| crystal | space group | case | theory | result | experiment |
|---|---|---|---|---|---|
| Ba2GeS4 | P21/m, monoclinic | - | PET-OMat-S (machine-learned potential) | formation energy -1.47 eV/atom | - |
| Mg2YNi2 | I4/mmm, tetragonal | - | HSE06 | lowest optical phonon at the zone centre (negative if imaginary) 92.47 cm⁻¹ | - |
| Cr8MgGa | P-1, triclinic | - | SCAN | density of states within about 0.4 eV of the Fermi level 0.740 states/eV per atom | - |
| Ba2SnF6 | Immm, orthorhombic | - | PBE0 | calculated band gap 5.87 eV | - |
| BaMgPF | P4/nmm, tetragonal | - | PBEsol | shear modulus (Hill average) 31.13 GPa; Young's modulus (Hill average) 77.84 GPa; elastic constant C11 110.6 GPa; elastic constant C12 19.51 GPa; elastic constant C13 35.87 GPa | - |
| GaBrI2 | P-1, triclinic | at a pressure of 8 GPa | rVV10 | lowest optical phonon at the zone centre (negative if imaginary) 44.25 cm⁻¹ | - |
| VAl | P21/m, monoclinic | cell parameters taken from NbAl | LAK | density of states within about 0.2 eV of the Fermi level 0.608 states/eV per atom; mean Fermi velocity 2.949 10⁵ m/s | - |
| Pb3SnSe2S2 | C2/m, monoclinic | - | PET-OMat-S (machine-learned potential) | volume 28.0 Å³/atom | - |
| Ge4SnSSe4 | R3m, rhombohedral | +2.25% [1-100] uniaxial strain | HSE06 | calculated band gap 0.50 eV | - |
| As2SSe2 | R-3m | +1.5% biaxial strain in the (0001) plane | LAK | calculated band gap 0.68 eV | unstrained As2SSe2 (amorphous): optical gap 1.62 eV (298 K, glass; edge at 15% transmission, 0.178 cm thick (absorption about 8 cm-1), optical transmission) |
| LiGaC | F-43m, cubic | - | r2SCAN | volume 10.1 Å³/atom | - |
| La2Br4ICl | Amm2, orthorhombic | +2.4% shear, axes [010] and [100] | PBEsol | calculated smallest direct gap 2.378 eV | - |
| B4PAs2Sb | R3m, rhombohedral | (11-20) in-plane biaxial strain of +1%, no out-of-plane cell relaxation | GFN1-xTB (tight binding) | energy relative to the unstrained cell 3.181 meV/atom; mean in-plane stress, positive in tension 3.641 GPa | - |
| MnCoPtAl | F-43m, cubic | - | MACE-MPA-0 (machine-learned potential) | longitudinal speed of sound in a polycrystal 4.929 km/s; transverse speed of sound in a polycrystal 2.142 km/s; elastic Debye temperature 303.0 K | - |
| In4AlP4Sb | Imm2, orthorhombic | +1.5% [010] uniaxial strain | PBEsol | volume 26.0 Å³/atom | - |
| MgCO3 | P321, trigonal | +2% [0001] uniaxial strain | PET-MAD-S 1.6 (machine-learned potential) | volume 9.5 Å³/atom | unstrained MgCO3 (R-3c): volume 9.31 Å³/atom (diffraction) |